Q: What does DFT (PBEsol) give for K2W2O7 (P21/c, no. 14)?
A: The cell volume per atom is 15 Å³ per atom.
Measurements on it find a volume of 14.36 Å³/atom (diffraction).

Q: What does r2SCAN meta-GGA give for a (100) film of Cd2HgTe3 (about 14 Å thick ({11-20} on the underlying hexagonal axes), with S for the outermost Te)?
A: The calculated smallest valence-to-conduction band gap at the same k-point is 1.171 eV.

Q: What does HISS give for a neutral Pt vacancy (V_Pt) in a sheet of PtTeCl2 (32-atom simulation cell)?
A: The calculated widest gap in the density of states around EF is 1.645 eV and the calculated highest occupied to lowest unoccupied eigenvalue gap is 1.645 eV.

Task: estimate the MACE-MPA-0 (machine-learned potential) result for alpha-Ta2C.
Answer: cell volume per atom 14 Å³ per atom
Experimentally, it has a volume of 13.77 Å³/atom (293 K, diffraction).